formula, symmetry, case, method, remark, result, expt.
rhombohedral Sc3GaO6, R3, +3.6% uniaxial strain parallel to [1-100], LDA, -, lattice constant c 13.72 Å; density 4.571 g/cm³; mean distance to the nearest neighbour 1.994 Å; shortest distance from Sc to its first shell of neighbours 2.016 Å; longest distance from Sc to its first shell of neighbours 2.217 Å; mean transverse strain -1.227 %, -
ScLuO3, P3m1, -, r²SCAN, -, hole mass (harmonic mean over directions) 0.925 m_e, -
tetragonal Mg2Sb, I4/mmm, -, GGA-PBEsol, -, bulk modulus 49 GPa, -
Hf2SSe3, P3m1, -2% biaxial strain in the (0001) plane, rev-vdW-DF2, -, "energy relative to the unstrained cell 9.462 meV/atom; mean in-plane stress, positive in tension -3.212 GPa", -
hexagonal alpha-Al2S3, -, -1% (0001) biaxial strain, GGA-PBE, -, static permittivity 9, -
trigonal Zn2NCl, P3m1, +3% (0001) biaxial strain, LDA, -, "energy relative to the unstrained cell 18.10 meV/atom; mean in-plane stress, positive in tension 5.836 GPa", -
hexagonal Cr4AlPbC2, P-6m2, -, PET-OMat-S (machine-learned potential), -, volume 13 Å³/atom, -
orthorhombic Ti2NbCo2Al3, Pmm2, "under uniaxial strain of -3.6% in the [100] direction, other dimensions fixed", GGA-PBE, -, mean distance to the nearest neighbour 2.562 Å; shortest distance from Nb to its first shell of neighbours 2.559 Å; longest distance from Nb to its first shell of neighbours 2.812 Å, -
tetragonal SnSiGe2, I-42d, -, PET-MAD-S 1.6 (machine-learned potential), -, lowest optical phonon at the zone centre (negative if imaginary) 72.29 cm⁻¹, -
tetragonal KMgAs, P4/nmm, +3% (100) biaxial strain, PW91, -, "energy relative to the unstrained cell 9.067 meV/atom; mean in-plane stress, positive in tension 1.587 GPa", -
trigonal Ge2Sc2Se5, P-3m1, -, rev-vdW-DF2, -, hole mass (harmonic mean over directions) 0.713 m_e, -
trigonal CuBiNF, P3m1, using the CuInNF cell parameters, WC, doubtful: the gap is so narrow that the bands may be crossed or inverted, theoretical smallest direct gap 0.380 eV, -
Ti4WC5, R-3m, +0.8% biaxial strain in the (0001) plane, MACE-MPA-0 (machine-learned potential), -, volume 10 Å³/atom, -
c-BN, -, +3% uniaxial strain parallel to [111], GW (G0W0@LDA), -, theoretical smallest direct gap 10.02 eV, "BN (hexagonal (h-BN), P63/mmc): smallest direct gap 6.45 eV (film, doped, 300 K, photocurrent excitation spectroscopy)"
Zr2Fe, I4/mcm, -, GGA-PBEsol, -, density of states within about 0.2 eV of the Fermi level 1.008 states/eV per atom, -
I-AuBr, -, -, optB88-vdW, doubtful: it includes the strain energy of another functional's geometry, energy of formation -0.3 eV/atom, AuBr (phase not stated): formation enthalpy -14 kJ/mol (298 K)
cubic PbTiO3, Pm-3m, -, GGA-PBEsol, -, Poisson's ratio (Hill average) 0.276; longitudinal speed of sound in a polycrystal 6.296 km/s; transverse speed of sound in a polycrystal 3.505 km/s; elastic Debye temperature 505.3 K, "PbTiO3 (phase not stated): Poisson's ratio 0.2 (approximate, ceramic with PbTiO3 main phase); PbTiO3 (P4mm): Debye temperature 337 K (polycrystal, calorimetric, specific heat)"
rhombohedral Au5Sn, R32, "under uniaxial strain of +2% in the [11-20] direction, other dimensions fixed", GGA-PBE, -, mean distance to the nearest neighbour 2.950 Å; shortest distance from Sn to its first shell of neighbours 2.997 Å; longest distance from Sn to its first shell of neighbours 3.056 Å, -
rhombohedral Pt2Hg3Sn, R3m, -, optB88-vdW, -, energy of formation 0.0 eV/atom, -
cubic Na2MoO4, Fd-3m, +1% uniaxial strain parallel to [001], r²SCAN, -, theoretical band gap 4.8 eV, "unstrained Na2MoO4 (Fd-3m): optical gap 4.57 eV (absorption edge from [F(R)hv]^2 plot, UV-Vis diffuse reflectance)"
Re3MoO12, P4/mmm, -, r²SCAN, -, density of states within about 0.4 eV of the Fermi level 0.190 states/eV per atom, -
trigonal Ag2ZnSiH8, P3m1, -, r2SCAN+D3(BJ), -, theoretical band gap 0.0 eV, -
orthorhombic TiTaAl4, Amm2, +2% (010) biaxial strain, PET-OMAD-S (machine-learned potential), -, "energy relative to the unstrained cell 8.547 meV/atom; mean in-plane stress, positive in tension 4.317 GPa", -
monoclinic YScNb2O8, P2, +0.75% (001) biaxial strain, GGA-PBEsol, -, longest distance from Y to its first shell of neighbours 2.580 Å; strain normal to the (001) plane -0.359 %, -